First-principles data

PBE+D3(BJ) gives Sb2Se2Te (R-3m) (-1.5% uniaxial strain along [1-100]) (remark: without LO-TO splitting) a highest zone-center phonon of 195 cm⁻¹.

PBEsol predicts that BaSnS2 (R-3m, No. 166) (remark: without LO-TO splitting) has a highest zone-center phonon of 231 cm⁻¹.

PET-OMat-S (machine-learned potential) gives Ta2WRu (P4/mmm, No. 123) (-3% uniaxial strain parallel to [110]) (remark: without LO-TO splitting) a highest zone-center phonon of 203 cm⁻¹.

MACE-MPA-0 (machine-learned potential) gives SrAgNiAs2 (I-4m2, No. 119) (+1% (001) biaxial strain) (remark: without LO-TO splitting) a highest zone-center phonon of 182 cm⁻¹.

MACE-MPA-0 (machine-learned potential) gives Nb7MoN8 (Pmm2, No. 25) (remark: without LO-TO splitting) a highest zone-center phonon of 597 cm⁻¹.

rigid-ion Morse (force field) gives CuAlSn2O6 (R3, No. 146) (remark: without LO-TO splitting) a highest zone-center phonon of 815 cm⁻¹.

PBEsol predicts that cubic perovskite BaRuO3 (pressurized to 4 GPa) (remark: without LO-TO splitting) has a highest zone-center phonon of 552 cm⁻¹. In the lab, BaRuO3 (9-layer polytype, R-3m) at ambient pressure shows a highest zone-centre phonon of 625 cm⁻¹ (single crystal, 300 K, Raman scattering).

PBEsol predicts that cubic K3Bi (+2% uniaxial strain parallel to [110]) (remark: without LO-TO splitting) has a highest zone-center phonon of 114 cm⁻¹.

r2SCAN gives ScInN2 (P4/mmm, No. 123) (under uniaxial strain of +3% in the [001] direction, other dimensions fixed) (remark: without LO-TO splitting) a highest zone-center phonon of 479 cm⁻¹.

PBE+D3 gives CsICl2 (R-3m, No. 166) (remark: without LO-TO splitting) a highest zone-center phonon of 248 cm⁻¹.

PET-OMat-S (machine-learned potential) predicts that Ti2Ga (P63/mmc, No. 194) (pressurized to 5 GPa) (remark: without LO-TO splitting) has a highest zone-center phonon of 306 cm⁻¹.

GFN1-xTB (tight binding) gives a sheet of GeC (uniaxial strain of +0.8% parallel to the shortest primitive vector) (remark: without LO-TO splitting) a highest zone-center phonon of 796 cm⁻¹.

PET-OMAD-S+D3(BJ) (machine-learned potential) predicts that a sheet of Sb3GaSe4Te2 (biaxial in-plane strain ε = +6%) (remark: without LO-TO splitting) has a highest zone-center phonon of 232 cm⁻¹.

SevenNet-0 (machine-learned potential) predicts that Ni2PBr (P-6m2) (remark: without LO-TO splitting) has a highest zone-center phonon of 333 cm⁻¹.

WC predicts that Li4AsH (I41/a) (remark: without LO-TO splitting) has a highest zone-center phonon of 956 cm⁻¹.

SevenNet-0 (machine-learned potential) predicts that Na3As-type Na3P (remark: without LO-TO splitting) has a highest zone-center phonon of 230 cm⁻¹.

PET-MAD-S 1.6 (machine-learned potential) gives a sheet of Sb2SeTe2 (+2.4% biaxial strain in its plane) (remark: without LO-TO splitting) a highest zone-center phonon of 188 cm⁻¹.

PBEsol gives Heusler LiPd2Ga (Fm-3m, No. 225) (remark: without LO-TO splitting) a highest zone-center phonon of 418 cm⁻¹.

PBEsol predicts that MgMoO4 (Cmcm, No. 63) (remark: without LO-TO splitting) has a highest zone-center phonon of 951 cm⁻¹.

PBEsol predicts that Zr2Nb2WRe (C2/m) (remark: without LO-TO splitting) has a highest zone-center phonon of 316 cm⁻¹.

PBEsol predicts that HgZn3S4 (P-4m2) (+2.4% biaxial strain in the (001) plane) (remark: without LO-TO splitting) has a highest zone-center phonon of 306 cm⁻¹.

PBEsol predicts that TaNbSb2 (Imm2, No. 44) (remark: without LO-TO splitting) has a highest zone-center phonon of 238 cm⁻¹.

LDA predicts that PbSnI4 (R-3m, No. 166) (remark: without LO-TO splitting) has a highest zone-center phonon of 153 cm⁻¹.

PBEsol predicts that TaNbCN (P3m1) (-1.2% biaxial strain in the (10-10) plane) (remark: without LO-TO splitting) has a highest zone-center phonon of 697 cm⁻¹.

MACE-MPA-0 (machine-learned potential) gives HfV2TiSi4 (R3m, No. 160) (remark: without LO-TO splitting) a highest zone-center phonon of 353 cm⁻¹.

Tersoff (force field) predicts that GeSi5 (P2/m, No. 10) (remark: without LO-TO splitting) has a highest zone-center phonon of 530 cm⁻¹.

PBE predicts that CdZn2S3 (Imm2) (+1% biaxial strain in the (100) plane) (remark: without LO-TO splitting) has a highest zone-center phonon of 303 cm⁻¹.

PET-OMAD-S (machine-learned potential) gives LuInN2 (P4/mmm, No. 123) (remark: without LO-TO splitting) a highest zone-center phonon of 493 cm⁻¹.

MACE-MPA-0 (machine-learned potential) gives CaZrB4C4 (P4/m, No. 83) (remark: without LO-TO splitting) a highest zone-center phonon of 1340 cm⁻¹.

PBE predicts that AlB2-type ZrB2 (under uniaxial strain of +3.6% in the [11-20] direction, other dimensions fixed) (remark: without LO-TO splitting) has a highest zone-center phonon of 751 cm⁻¹.

Buckingham (force field) gives columbite TiO2 (under uniaxial strain of +1% in the [001] direction, other dimensions fixed) (remark: without LO-TO splitting) a highest zone-center phonon of 833 cm⁻¹. Experimentally, unstrained TiO2 (rutile, P42/mnm) has a highest zone-centre phonon of 826 cm⁻¹ (single crystal, B2g mode).

CHGNet 0.3.0 (machine-learned potential) predicts that B2 HfRu (remark: without LO-TO splitting) has a highest zone-center phonon of 36 cm⁻¹.